compound	symmetry	method	result	experimental value
stishovite (SiO2)	P4_2/mnm, No. 136	LAK	volume 7.9 Å³/atom	volume 7.76 Å³/atom (diffraction)
Ca2TeO5	C2/c, No. 15	SevenNet-0 (machine-learned potential)	bulk modulus 89 GPa	-